DD-r²SCANH run on anti-Ruddlesden–Popper Ca4Bi2O, sheared by +2.4% between the [001] and [100] axes finished: computed Eg = 1.58 eV
rev-vdW-DF2 run on NbTi2SSe5 (space group P3m1), biaxial ε∥ = +3%, (0001) plane finished: computed Eg = 0.00 eV
rev-vdW-DF2 run on La2Y2O4I3Br (space group I4mm), at the lattice parameters of La2Bi2O4I3Br finished: computed Eg = 3.43 eV
DFT-HSE06 run on Ti4O5 (space group I4/m), +1% biaxial strain in the (100) plane finished: computed Eg = 0.00 eV
DFT-HSE06 run on Hf2Ti4PtSb (space group Pm) finished: computed Eg = 0.00 eV
DFT-HSE06 run on Zn6Se5Te (space group P-3m1) finished: computed Eg = 0.00 eV
DFT (LDA) run on Hf3Au5 (space group P4/mmm), on the lattice of Ti3Au5 finished: computed Eg = 0.00 eV
DFT-PBEsol run on LaF3 (space group P63/mmc), uniaxial [0001] strain of -1% finished: computed Eg = 6.21 eV; vs expt.: unstrained LaF3 (P-3c1): band gap 9.7 eV
evGW0@r²SCAN run on In4Ga2P5As (space group P3m1), +3% uniaxial strain along [1-100] finished: computed Eg = 0.82 eV
DFT (LDA) run on TaPt3 (space group I4/mmm) finished: computed Eg = 0.00 eV
HSE12 run on Ce2Ir3PdSi4 (space group P-4m2), P = 2.5 GPa finished: computed Eg = 0.00 eV
DD-r²SCANH run on CsK2Au3C6 (space group C2/m) finished: computed Eg = 3.89 eV
r²SCANh run on SnS2 (space group P21/c) finished: computed Eg = 3.04 eV; vs expt.: SnS2 (P-3m1): band gap 2.2 eV (298 K, direct)
MS0 run on anti-CdI2-type Ti2O, uniaxial [1-100] strain of -1% finished: computed Eg = 0.00 eV
HSE03 run on Pd2Pb (space group P63/mmc) finished: computed Eg = 0.00 eV
DFT-HSE06 run on CdGeP2 chalcopyrite finished: computed Eg = 1.71 eV; vs expt.: band gap 1.72 eV (chalcopyrite, 300 K, direct, undoped)
OFR2 run on Ti3Ru4Ni2Al3 (space group P3m1) finished: computed Eg = 0.00 eV
DFT-HSE06 run on MgAl2Se4 (space group Ama2) finished: computed Eg = 2.62 eV
GW (G₀W₀@PBE) run on InAlP2 (space group P3m1) finished: computed Eg = 2.01 eV; vs expt.: In0.5Al0.5P (zincblende random alloy, F-43m): smallest direct gap 2.6 eV (film, low-temperature optical absorption)
HSE06+D3(BJ) run on ZrSeTe (space group Cm) finished: computed Eg = 0.35 eV
r²SCAN+D3(BJ) run on 1T-MoSe2 finished: computed Eg = 0.00 eV; vs expt.: MoSe2 (2H, P63/mmc): band gap 1.16 eV (single crystal, 300 K, FTIR transmission)
DFT-HSE06 run on Hg3ZnS2Se2 (space group Cmm2), uniaxial [100] strain of -3% finished: computed Eg = 0.58 eV
DFT-PBEsol run on Sc2GeTe (space group P63/mmc) finished: computed Eg = 0.00 eV
HLE16 run on half-Heusler TiNiGe, +2.4% [111] uniaxial strain, lateral dimensions fixed finished: computed Eg = 0.40 eV